Calculated properties

monoclinic Ge₂CO₆ in C2, #5 (+1.6% biaxial strain in the (001) plane) was studied in PBEsol, where its a-axis lattice constant equals 7.813 Å, its lattice constant b equals 5.019 Å, its cell length c equals 5.210 Å, its theoretical density equals 4.117 g/cm^3, its mean nearest-neighbor separation equals 1.549 Å and its d_min(C–first shell) equals 1.397 Å.
monoclinic MoVZrSi₆ in P2, #3 (+0.8% biaxial strain in the (001) plane) was studied in PBEsol, where its volume per atom equals 14 Å³ per atom.
cubic AlPt₃ in Pm3̄m, #221 was studied in PBEsol, where its N(E) within ~0.2 eV of EF equals 0.673 states/eV per atom and its average vF equals 3.847 10⁵ m/s.
tetragonal Sn₂SSe in P4/mmm, #123 was studied in r2SCAN+rVV10 (remark: doubtful: it includes the strain energy of another functional's geometry), where its formation energy per atom equals -0.4 eV atom⁻¹.
Within r²SCAN, rock-salt ScN is found to have a volume per atom of 11 Å³ per atom. As measured, ScN (Fm-3m) has a volume of 11.46 Å³/atom (diffraction).
hcp Al was studied in LDA (remark: without LO-TO splitting), where its highest-frequency Γ mode without LO–TO splitting equals 313 cm-1.
rock-salt ZrC in Fm3̄m, #225 was studied in PBEsol (remark: doubtful), where its Debye temperature (elastic) equals 707.8 K. In experiments on ZrC (Fm-3m), the Debye temperature is 617 K (NaCl type, 298 K, diffraction, X-ray Debye-Waller factors).
Within GFN1-xTB (tight binding), zinc-blende GaAs in F4̄3m, #216 (+2% biaxial strain in the (110) plane) is found to have an elastic strain energy of 6.484 meV atom⁻¹ and an average in-plane stress (tensile positive) of 2.127 GPa.